Calculated properties

tetragonal Mg2RuF6 (space group P42/mnm)
functional: r2SCAN
formation energy per atom: -2.98 eV/atom

cubic LuScC (space group F-43m)
functional: r2SCAN
formation energy per atom: -0.52 eV/atom

Mn2AgAl (space group P4/mmm)
functional: r2SCAN
formation energy per atom: -0.10 eV/atom

orthorhombic tantalum(V) oxide (space group Cmmm)
functional: r2SCAN+rVV10
formation energy per atom: -2.98 eV/atom
measured: Ta2O5 (phase not stated): formation enthalpy = -489 kcal/mol (298 K)

tetragonal BaCuN (space group P42/mmc)
functional: r2SCAN+rVV10
formation energy per atom: -0.43 eV/atom

Na2Al2Si2Te2Se5S (space group P1)
functional: r2SCAN+rVV10
formation energy per atom: -0.84 eV/atom

cubic ZrPd3 (space group Pm-3m)
functional: PBEsol
formation energy per atom: -0.84 eV/atom
measured: ZrPd3 (P63/mmc): formation enthalpy = -338 kJ/mol, or -0.875 eV per atom

tetragonal silver iron sulfide (space group I-42d)
functional: r2SCAN
formation energy per atom: -0.44 eV/atom

RhGeO4 (space group Cmmm)
functional: r2SCAN
formation energy per atom: -1.32 eV/atom

hexagonal Zr3Mn3Sn2Si (space group P-62m)
functional: r2SCAN
formation energy per atom: -0.53 eV/atom

tetragonal Ca4CdO5 (space group I4/m)
functional: r2SCAN+rVV10
formation energy per atom: -2.90 eV/atom

rhombohedral Ca3Ga2As2S2 (space group R-3m)
functional: r2SCANh
formation energy per atom: -1.55 eV/atom

Mo2Pt (space group P21/m)
functional: r2SCAN
formation energy per atom: -0.15 eV/atom

Mg6NiFeO8 (space group I4/mmm)
functional: r2SCAN+U
formation energy per atom: -2.62 eV/atom

cubic Zn3W3O8 (space group P213)
functional: r2SCAN
formation energy per atom: -1.77 eV/atom

monoclinic GaAl5O9 (space group C2/m)
functional: r2SCAN
formation energy per atom: -3.09 eV/atom

orthorhombic SrCa2SnTe4 (space group Fmm2)
functional: r2SCAN
formation energy per atom: -1.51 eV/atom

TiW2B4 (space group Pmma)
functional: r2SCAN
formation energy per atom: -0.69 eV/atom

rhombohedral Th3Ni3Sb4 (space group R3m)
functional: r2SCAN
formation energy per atom: -0.71 eV/atom

trigonal Ti4Hg4C3 (space group P-3m1)
functional: r2SCAN
formation energy per atom: -0.60 eV/atom

monoclinic Mn2ScSbO6 (space group C2/c)
functional: r2SCAN+U
formation energy per atom: -2.43 eV/atom

orthorhombic La2Si3 (space group Cmcm)
functional: r2SCAN
formation energy per atom: -0.75 eV/atom

monoclinic Sb4As2Se3 (space group C2/m)
functional: r2SCAN+rVV10
formation energy per atom: -0.09 eV/atom

trigonal GdIn3Ga8F36 (space group P-3)
functional: r2SCAN
formation energy per atom: -2.98 eV/atom